DFT results

Mg2Cd4SSe5 (P1) by DFT-PBEsol => volume 26.9 Å³/atom
cubic Ta3Fe (No. 223) by DFT-HSE06 => volume 16.0 Å³/atom
vacancy-ordered double perovskite Cs2TeCl6 by DFT-r2SCAN => volume 32.6 Å³/atom; vs experimental value: volume = 31.69 Å³/atom (diffraction)
orthorhombic Y3Au2Zn3 (No. 63) by DFT-PBEsol => volume 20.6 Å³/atom
monoclinic CaMg3Zn (No. 11) by DFT-r2SCAN => volume 24.5 Å³/atom
tetragonal LiBS2 (No. 122) by DFT-HSE06 => volume 14.6 Å³/atom
Rh10SiGe5 (Pm) by DFT-HSE06 => volume 13.8 Å³/atom
tetragonal RhNiCu4 (No. 123) by DFT (LDA) => volume 11.2 Å³/atom
monoclinic FeCo4NiPd2 (No. 8) by DFT-r2SCAN => volume 12.1 Å³/atom
cubic ZrMnIrSi (No. 216) by DFT-HSE06 => volume 14.3 Å³/atom
monoclinic K2NaGa3Te6 (No. 12) by WC => volume 29.5 Å³/atom
orthorhombic BaAg2HfSe4 (No. 23) by DFT-HSE06 => volume 28.6 Å³/atom
monoclinic ZnSnPBi (No. 9) by rMS-RPBEl => volume 28.4 Å³/atom
trigonal Cs2KI3 (No. 164) by DFT-PBEsol => volume 51.2 Å³/atom
tetragonal Y2HfRh2 (No. 127) by DFT-PBEsol => volume 20.9 Å³/atom
rock-salt LaSe by r2SCAN+D3(BJ)-ATM => volume 28.1 Å³/atom; vs experimental value: volume = 27.60 Å³/atom (diffraction)
rhombohedral RuNi2Cu (No. 160) by PET-OMat-S (machine-learned potential) => volume 12.0 Å³/atom
tetragonal CaCoNiGe2 (No. 119) by DFT-r2SCAN => volume 16.3 Å³/atom
triclinic Zn4SnGeSi2As8 (No. 1) by DFT-r2SCAN => volume 22.9 Å³/atom
hexagonal Ag3Ge (No. 194) by PET-MAD-S 1.6 (machine-learned potential) => volume 17.3 Å³/atom
orthorhombic La2CuAuIn6 (No. 38) by PET-OMAD-S (machine-learned potential) => volume 24.1 Å³/atom
monoclinic BaSiS3 (No. 12) by DFT-r2SCAN => volume 25.4 Å³/atom
tetragonal Fr2HgF2Cl2 (No. 139) by DFT-PBEsol => volume 28.2 Å³/atom
tetragonal Cs2AlF5 (No. 123) by DFT-r2SCAN => volume 20.8 Å³/atom; vs experimental value: Cs2AlF5 (Pmn21): volume = 19.29 Å³/atom (295 K, diffraction)
tetragonal La2H5 (No. 141) by DFT-PBEsol => volume 12.2 Å³/atom
orthorhombic LiGdO2 (No. 62) by SevenNet-0 (machine-learned potential) => volume 13.2 Å³/atom
tetragonal MoCoNi2 (No. 139) by EAM (force field) => volume 12.0 Å³/atom
HfSi2 (P6222) by r2SCAN+D3(BJ)-ATM => volume 15.8 Å³/atom; vs experimental value: HfSi2 (Cmcm): volume = 16.23 Å³/atom (diffraction)
orthorhombic FeGeOSe (No. 29) by rVV10 (remark: not the ground state) => volume 18.5 Å³/atom
tetragonal Ti5Co3Al2 (No. 123) by DFT-r2SCAN => volume 14.5 Å³/atom
monoclinic Rb4RhO4 (No. 12) by vdW-DF-cx => volume 20.7 Å³/atom
trigonal VSn2Se6 (No. 162) by r2SCAN+D3(BJ) => volume 24.4 Å³/atom